Computed values

## NaCl-type cadmium sulfide
OFR2 results
calculated widest DOS gap near the Fermi level EF: 0.410 eV
calculated electronic gap between occupied and empty levels: 0.410 eV
experiment: CdS (phase not stated): band gap 2.42 eV (direct, bulk)

## K2Ag2ZrTe4 (space group #21), Nb atom occupying a Zr lattice site (Nb_Zr), 1-in-4 replacement
r²SCAN results
a: 6.466 Å
b lattice parameter: 14.71 Å
lattice parameter c: 6.454 Å
average distance from the dopant site to its 4 nearest neighbors: 2.701 Å
change in average atomic volume: -0.398 %

## Sr3V2O8 (space group R-3m), Ti substituting for Sr (10-fold site), 1 in 6
GGA-PBEsol results
calculated widest DOS gap near the Fermi level EF: 1.886 eV
calculated electronic gap between occupied and empty levels: 0.000 eV
experiment: undoped Sr3V2O8 (R-3m): band gap 3.45 eV (powder, 295 K, UV-visible diffuse reflectance)

## K4CuAgSb2 (space group C2/m)
r²SCAN results
hole effective mass (harmonic mean over directions): 1.425 mₑ
Voigt–Reuss–Hill shear modulus: 9.27 GPa
Young's modulus E in the Hill approximation: 24.00 GPa
E_mix (ref. K2AgSb and K2CuSb, both Cmcm): 1.326 meV per atom
Poisson's ratio (Voigt–Reuss–Hill average): 0.294
isotropic aggregate VP: 2.991 km/s

## Ir3Zn (space group #139), (100) surface, film thickness 3.8 Å
HSE results
work function Φ: 4.93 eV

## K4HgP2 (space group #166), (11-20) surface, film thickness 5.6 Å
r²SCAN results
ionization energy: 2.08 eV

## SnGe5Si2 (space group I-4), Al substituting for Sn, 1 in 5
r²SCAN results
calculated widest DOS gap near the Fermi level EF: 0.462 eV
calculated electronic gap between occupied and empty levels: 0.000 eV

## LaTi7Ni4 (space group #8), dopants on nearby sites
optPBE-vdW results
N(E) within ~0.4 eV of EF: 1.347 states/eV per atom

## YSc2N3 (space group #63), Si atom occupying a N lattice site (Si_N) (next to 2 Sc and 3 Y), 1-in-18 replacement
GGA-PBEsol results
substitutional energy: 6.14 eV

## ordered CaAuP0.5Sb0.5 (space group #156), (11-20) surface, film thickness 4.4 Å
HSE12s results
calculated electronic band gap: 1.00 eV

## Pd5PtCu4 (space group #10)
HISS results
remark: doubtful: the k-mesh, or the interpolation on it, may be too coarse
N(E) within ~0.4 eV of EF: 0.541 states/eV per atom

## cobalt sulfarsenide (space group #31)
r²SCAN results
N(E) within ~0.4 eV of EF: 0.086 states/eV per atom

## B5N4As (space group Imm2), Zn substituting for B (next to 3 N), 1 in 25
HSE results
remark: doubtful: the cell isn't fully relaxed
N(E) within ~0.4 eV of EF: 0.031 states/eV per atom

## Si2Te, sheet
r²SCAN results
work function Φ: 4.16 eV

## Ni6Cu5Al (space group #71), (001) surface, film thickness 5.3 Å
HSE results
work function Φ: 4.67 eV

## Hf2Rh (space group #227), Zr atom occupying a Hf lattice site (Zr_Hf) (6-fold site), 1-in-16 replacement
MS-B86bl results
remark: doubtful: it includes the strain energy of another functional's geometry
substitutional energy: 0.12 eV

## ordered Hf0.75Ti0.25S0.5Se1.5 (space group #156), neutral S interstitial (S_i), simulation box of 48 atoms
MGGAC results
calculated widest DOS gap near the Fermi level EF: 0.304 eV
calculated electronic gap between occupied and empty levels: 0.000 eV

## 2H-tantalum disulfide, Te atom occupying a S lattice site (Te_S), 1-in-16 replacement
r2SCAN+D3(BJ) results
a: 3.346 Å
lattice parameter c: 12.27 Å
average distance from the dopant site to its 3 nearest neighbors: 2.796 Å
change in average atomic volume: 3.090 %

## KNa2Au3As2 (space group #166)
r²SCAN results
a: 5.829 Å
lattice parameter c: 19.59 Å

## Sr2Rh3PdGe4 (space group #115), neutral H in an interstitial position (H_i), simulation box of 30 atoms
r2SCAN+SOC results
N(E) within ~0.4 eV of EF: 0.560 states/eV per atom

## MnRuRhSi (space group F-43m)
GGA-PBEsol results
cell volume per atom: 12.7 A^3/atom

## CaAg2Se2 (space group P-3m1)
HSE results
cell volume per atom: 23.4 A^3/atom

## Ba5Sr4 (space group #139), (100) surface, film thickness 21.5 Å
vdW-DF-cx results
N(E) within ~0.2 eV of EF: 0.811 states/eV per atom

## half-Heusler VRuSb, (110) surface, film thickness 8.4 Å
HSE results
electron affinity χ: 4.06 eV